compound, symmetry, case, theory, remark, result, experiment
Mg4Nb2O9, P-3c1, -, MACE-MPA-0 (machine-learned potential), -, volume per atom 11.3 Å³ per atom, volume 10.79 Å³/atom (diffraction)
hexagonal ScTaPt4Ga2, "P-6m2, #187", -, r2SCAN+SOC, -, calculated band-gap energy 0.00 eV, -
orthorhombic Mg2ZrTaN4, "Imma, #74", Imma order with 62% unlike pairs, PET-OMat-S (machine-learned potential), -, Voigt–Reuss–Hill shear modulus 151.7 GPa; Hill-averaged Young's modulus 370.0 GPa; highest Γ-point phonon frequency of the simulation cell 646.2 cm⁻¹; ΔE relative to the P2/m configuration 25.71 meV atom⁻¹; Hill-averaged Poisson ratio 0.219; longitudinal sound speed in the polycrystalline material 7.655 km s⁻¹, -
orthorhombic CoCuO4, "Cmmm, #65", -, r2SCAN, -, volume per atom 9.2 Å³ per atom, -
NbMoSe4, P-3m1, -2% uniaxial strain along [11-20], rev-vdW-DF2, -, volume per atom 21.0 Å³ per atom, -
Hg4S2SeTe, P-4m2, -, r2SCAN, doubtful, Hill-averaged Poisson ratio 0.419; S-wave velocity of the polycrystalline material 1.063 km s⁻¹; Debye temperature derived from elastic moduli 116.6 K, -
tetragonal YSc2InC, "P4/mmm, #123", -, PBEsol, -, compression modulus 97 GPa, -
LaMn3O4, Pm-3n, -, HSEsol, -, net spin moment 1.75 μB/atom, -